DFT results

Crystal & Space group & Case & Method & Remark & Result & measured \\
\hline
YScRhPd intermetallic & Imm2, No. 44 & - & RPA@r²SCAN & - & Sc2RhPd–Y2RhPd mixing energy (Fm-3m endmembers as reference) 20.04 meV atom⁻¹ & - \\
TaPd3 & Pmmn & (001) surface, 4.8 Å film & MS-PBEl & doubtful & DOS near EF (about ±0.2 eV) 0.646 states/eV per atom & - \\
MnCu3Al6 & P3m1 & (11-20) surface, 8.2 Å film & HSE06 hybrid DFT & doubtful: it includes the strain energy of another functional's geometry & surface energy 1.1 J/m² & - \\
CoSn & - & (10-10) film, about 10 Å thick, with Si for the outermost Sn & HSE06 hybrid DFT & - & net magnetic moment μ 0.6 μ_B/atom & - \\
indium aluminum antimonide In2AlSb3 & Cm, No. 8 & (010) slab, 8.6 Å thin film & r2SCAN meta-GGA & - & work function 4.4 eV & - \\
TaMo3S4Se4 & - & N substituting for S (site 2 of 4) in a sheet, 1 in 12 & GGA-PBEsol & - & substitutional energy 1.4 eV & - \\
Ti4AlSiC2 & P-6m2 & Ta substituting for Ti (site 1 of 2), 1 in 16 & r²SCAN+D3(BJ) & - & substitutional energy 0.3 eV & - \\
Ru2PtNiAl4 intermetallic & P4/mmm, No. 123 & - & GGA-PBEsol & - & DOS near EF (about ±0.2 eV) 0.285 states/eV per atom; VRH shear modulus G 104.4 GPa; Young's modulus (Voigt–Reuss–Hill average) 267.4 GPa; elastic modulus C11 308.9 GPa; elastic modulus C12 162.9 GPa; elastic modulus C13 131.0 GPa & - \\
zirconium iron nickel silicide ZrFeNiSi2 & I-4m2, No. 119 & (100) slab, 5.6 Å thin film & GGA-PBEsol & - & nearest-neighbor distance averaged over all atoms 2.327 Å; film thickness t from the outermost nuclear positions 4.079 Å; shortest interatomic contact 2.185 Å & - \\
La2Pd6Sn intermetallic & P-3m1, No. 164 & (10-11) slab, 3.9 Å thin film & r2SCAN meta-GGA & - & DOS near EF (about ±0.2 eV) 0.403 states/eV per atom & - \\
niobium palladium germanide NbPdGe & P-62m, No. 189 & neutral point defect Pd_Ge (next to 6 Nb and 3 Pd), 27-site supercell, all Δμ = 0 relative to the elemental phases & r²SCAN+SOC & doubtful: it includes the strain energy of another functional's geometry & ΔEf 1.3 eV & - \\
alpha-titanium & P63/mmc, No. 194 & point defect Ga_Ti, substitution level 1/36 & r2SCAN meta-GGA & - & a-axis length 2.927 Å; c 4.633 Å; ⟨d⟩ from the doped site to its 12 NNs 2.866 Å; relative change in mean atomic volume -0.692 % & - \\
protactinium tetrachloride (PaCl4) & I41/amd, No. 141 & (110) slab, 8.8 Å thin film & r2SCAN meta-GGA & - & net magnetic moment μ 0.2 μ_B/atom & - \\
Cu3Sn intermetallic & P63/mmc, No. 194 & (11-20) slab, 13.7 Å thin film & DFT-LDA & doubtful: it includes the strain energy of another functional's geometry & surface energy 1.6 J/m² & - \\
Mg2Y2Cu intermetallic & C2/c, No. 15 & neutral point defect v_Y, 30-atom simulation cell & r2SCAN meta-GGA & - & DOS near EF (about ±0.4 eV) 0.792 states/eV per atom & - \\
Mg2ZnN2 & C2/m & (100) surface, 13.9 Å film & HSE06 hybrid DFT & - & theoretical bandgap energy 1.5 eV & - \\
strontium lanthanum titanium oxide SrLa3Ti4O12 & Pmm2, No. 25 & point defect F_O (site 2 of 6), substitution level 1/24 & HSE06 hybrid DFT & - & DOS near EF (about ±0.4 eV) 0.293 states/eV per atom & - \\
ilmenite-type zinc metagermanate & - & - & HISS & - & theoretical widest band gap in the vicinity of the Fermi level 5.829 eV; theoretical highest occupied to lowest unoccupied eigenvalue gap 5.829 eV & - \\
Ta4SnC2P & - & film with its surfaces parallel to the (11-20) planes, film thickness ~8 Å, plane indexed on the ordered lattice, Al replacing the outermost Sn atoms & HSE03 & - & work function 4.1 eV & - \\
titanium rhodium carbide Ti2RhC & R-3m, No. 166 & - & r²SCAN-L & - & DOS near EF (about ±0.4 eV) 0.672 states/eV per atom & - \\
TaS2 & R-3m & Sc substituting for Ta, 25% Sc & r²SCAN+rVV10 & - & DOS near EF (about ±0.4 eV) 0.304 states/eV per atom & - \\
spinel titanium disulfide & - & point defect Ca_Ti, substitution level 1/16 & r2SCAN meta-GGA & - & a-axis length 9.908 Å; ⟨d⟩ from the doped site to its 6 NNs 2.739 Å; relative change in mean atomic volume 2.963 % & - \\
ordered Mg0.25Cd0.5Hg0.25Te & R3m, No. 160 & - & GGA-PBEsol & - & formation energy per atom -0.4 eV atom⁻¹ & - \\
zirconium zinc oxide Zr2ZnO & Cmcm, No. 63 & - & r2SCAN meta-GGA & - & bulk modulus K 148 GPa & - \\
palladium silver antimonide Pd2AgSb & - & film with its surfaces parallel to the (110) planes, film thickness ~9 Å, plane indexed on the ordered lattice, Au replacing the outermost Ag atoms & r2SCAN meta-GGA & - & DOS near EF (about ±0.2 eV) 0.482 states/eV per atom & - \\
Zn2GaNO2 & Cmc21, No. 36 & - & DD-RSH-CAM & - & theoretical widest band gap in the vicinity of the Fermi level 3.602 eV; theoretical highest occupied to lowest unoccupied eigenvalue gap 3.602 eV & - \\
potassium trifluorostannate(II) (KSnF3) & R-3, No. 148 & - & DD-r²SCANH & - & theoretical widest band gap in the vicinity of the Fermi level 7.020 eV; theoretical highest occupied to lowest unoccupied eigenvalue gap 7.020 eV & - \\
Ge9Si & Cm & Ga substituting for Ge (site 4 of 9), 1 in 45 & GFN1-xTB (tight binding) & - & theoretical highest occupied to lowest unoccupied eigenvalue gap 0.000 eV & - \\
Bi2Sb2Ga2Te9 & - & Sn substituting for Sb in a sheet, 1 in 4 & PET-MAD-S 1.6 (machine-learned potential) & - & substitutional energy -0.1 eV & - \\
Ca2PbSnO6 & P21/c & (010) surface, 11.6 Å film & HSE06 hybrid DFT & - & theoretical bandgap energy 2.4 eV & - \\
CuC4NH3I & P-1 & sheet, 2 layers & r²SCAN+D3(BJ) & - & theoretical Eg^dir 0.839 eV & bulk CuC4NH3I (P-1): band gap = 2.28 eV (powder, diffuse reflectance) \\
TiNi7 intermetallic & P-6m2, No. 187 & - & r²SCAN+rVV10 & - & DOS near EF (about ±0.4 eV) 1.116 states/eV per atom; spin polarization ratio near the Fermi energy -57.74 %; maximum spin magnetic moment on a single atom 0.704 μB & - \\